Simulation summary

orthorhombic CoRuO3 [Pmn2_1] | r2SCAN+U | theoretical energy gap: 0.0 eV
rhombohedral La3LuO6 [R3] | DFT (r2SCAN) | theoretical energy gap: 4.3 eV
triclinic Sc2SbS5 [P-1] | r2SCAN+rVV10 | theoretical energy gap: 1.3 eV
orthorhombic Bi2Mg10Te7 [Imm2] | hybrid DFT (HSE06) | theoretical energy gap: 2.1 eV
monoclinic Fe2Ti2O7 [Cm] | hybrid DFT (HSE06) | theoretical energy gap: 3.3 eV; vs observed: Fe2Ti2O7 (phase not stated): optical gap 2.5 eV
FrMoO3F [P4bm] | hybrid DFT (HSE06) | theoretical energy gap: 3.0 eV
trigonal In2RuO6 [P-31m] | DFT (r2SCAN) | theoretical energy gap: 0.0 eV
trigonal CaMg2P2 [P-3m1] | hybrid DFT (HSE06) | theoretical energy gap: 2.1 eV
SrNi2As2 [I4/mmm] | hybrid DFT (HSE06) | theoretical energy gap: 0.0 eV; vs observed: band gap 0 eV (a metal, no gap)
Ag26W7O34 [P2] | DD-r2SCANH with r2SCAN's spin-orbit coupling | theoretical energy gap: 1.7 eV
BeSiN2 [Pmc21] | an optimally tuned hybrid | theoretical energy gap: 7.2 eV
monoclinic Na2SnRuO6 [P2_1/c] | DFT (r2SCAN) | theoretical energy gap: 0.0 eV
tetragonal ThFeC [P4_2/mmc] | DFT (PBEsol) | theoretical energy gap: 0.0 eV
cubic LiCa4B3N6 [Im-3m] | hybrid DFT (HSE06) | theoretical energy gap: 3.4 eV
Ni2CoS6 [Pbca] | DFT (r2SCAN) | theoretical energy gap: 0.0 eV
orthorhombic W2SiO6 [Pnma] | DFT (r2SCAN) | theoretical energy gap: 0.2 eV